{"compound": "ordered Na0.5Li0.5NiO2", "space_group": "P-1", "method": "r2SCAN", "mean nearest-neighbour (NN) distance of lithium for a coordination number of 6 [Å]": 2.223}
{"compound": "Sr2LaNi", "space_group": "P4mm", "method": "PBEsol", "density of states within about 0.2 eV of the Fermi energy [states/eV per atom]": 1.044, "mean carrier speed at the Fermi energy [10⁵ m/s]": 2.372, "G_VRH [GPa]": 10.36, "Young's modulus (Voigt–Reuss–Hill average) [GPa]": 27.39, "C11 [GPa]": 64.52, "C12 [GPa]": 7.29}
{"compound": "SnSi5", "space_group": "P3m1", "system": "on the lattice of GeSi5", "method": "HSE06", "remark": "doubtful", "calculated direct gap Eg,dir [eV]": 1.157}
{"compound": "K2SeS", "space_group": "P63mc", "method": "r2SCAN", "density [g/cm^3]": 2.450, "nearest-neighbor distance averaged over all atoms [Å]": 2.778, "unit-cell parameter a [Å]": 5.161, "cell length c [Å]": 11.12, "avg. NN distance (S) [Å]": 2.291, "avg. NN distance (Se) [Å]": 2.291}
{"compound": "Mg3ZnO4", "space_group": "P-6m2", "system": "at 6 GPa", "method": "TASK", "calculated band gap [eV]": 4.33}
{"compound": "ScInTe2", "space_group": "P63/mmc", "method": "HSE03", "remark": "without LO-TO splitting", "ω_max(Γ) [cm^-1]": 256}
{"compound": "LiBaAs", "space_group": "P63/mmc", "method": "revTPSS", "cell volume per atom [Å³ per atom]": 27.2}
{"compound": "ordered W0.5Mo0.5S1.75Se0.25", "space_group": "P3m1", "system": "-0.75% biaxial strain in the (0001) plane", "method": "PET-OMAD-S+D3(BJ) (machine-learned potential)", "strain energy [meV per atom]": 1.797, "average in-plane stress (tensile positive) [GPa]": -2.332}
{"compound": "Pt3S8", "space_group": "R-3", "method": "r²SCAN-L", "cell volume per atom [Å³ per atom]": 18.5}
{"compound": "TiNi5", "space_group": "Cmmm", "method": "BLYP", "cell volume per atom [Å³ per atom]": 12.0}
{"compound": "NaLiCo2O4", "space_group": "R-3m", "system": "2 + 2 superlattice", "method": "r2SCAN", "density [g/cm^3]": 5.109, "nearest-neighbor distance averaged over all atoms [Å]": 1.991, "unit-cell parameter a [Å]": 2.846, "cell length c [Å]": 58.89, "mean nearest-neighbour (NN) distance of lithium for a coordination number of 6 [Å]": 2.098, "mean nearest-neighbour (NN) distance of sodium for a coordination number of 6 [Å]": 2.296}
{"compound": "Ge2N2O", "space_group": "Cmc21", "method": "r2SCAN", "softest optical mode frequency at q = 0 (negative if unstable) [cm^-1]": 143.8, "average κL at room temperature [W/mK]": 42.80, "κl,avg (300 K, no isotope scattering) [W/mK]": 45.10}
{"compound": "Ba2CuAgCd2S5", "space_group": "Cm", "method": "r2SCAN", "cell volume per atom [Å³ per atom]": 23.8}
{"compound": "Cd3Au3Ag2", "space_group": "C2/m", "method": "MACE-MPA-0 (machine-learned potential)", "enthalpy of formation [eV/atom]": -0.13}
{"compound": "Cs3LaSc2S6", "space_group": "Cm", "method": "PBEsol", "calculated direct gap Eg,dir [eV]": 2.301}
{"compound": "Ti2VAlN2", "space_group": "Imm2", "method": "LDA", "remark": "doubtful: it includes the strain energy of another functional's geometry", "enthalpy of formation [eV/atom]": -1.20}
{"compound": "Be2CdSSe2", "space_group": "Cmc21", "method": "PBE0", "cell volume per atom [Å³ per atom]": 19.3}
{"compound": "AsOF", "space_group": "P-1", "system": "at 8 GPa", "method": "rVV10", "softest optical mode frequency at q = 0 (negative if unstable) [cm^-1]": -235.8}
{"compound": "YScTe", "space_group": "P4/nmm", "method": "PBEsol", "C44 [GPa]": 42.58, "direction-averaged ωp [eV]": 3.206, "in-plane Drude plasma frequency [eV]": 3.435, "c-axis unscreened plasma energy [eV]": 2.689, "direction-averaged ρλ [10⁻¹⁶ Ω m²]": 15.90, "resistivity–mean free path product in the basal plane [10⁻¹⁶ Ω m²]": 14.46}
{"compound": "B19 VPt", "space_group": "Pmma", "system": "+3% uniaxial strain along [001]", "experiment": "unstrained VPt (P4/mmm): volume 14.08 Å³/atom (diffraction)", "method": "rVV10", "cell volume per atom [Å³ per atom]": 14.8}
{"compound": "Mn2FeZn", "space_group": "F-43m", "method": "r2SCAN", "cell volume per atom [Å³ per atom]": 13.8}
{"compound": "yttrium(III) sulfide", "space_group": "P-3m1", "method": "r2SCAN", "remark": "without LO-TO splitting", "ω_max(Γ) [cm^-1]": 309}
{"compound": "Pd2Cd5Cu", "space_group": "Cmmm", "method": "vdW-DF3-opt1", "calculated band gap [eV]": 0.00}
{"compound": "Co2B", "space_group": "I4/mcm", "experiment": "volume 8.85 Å³/atom (diffraction)", "method": "TM", "cell volume per atom [Å³ per atom]": 8.5}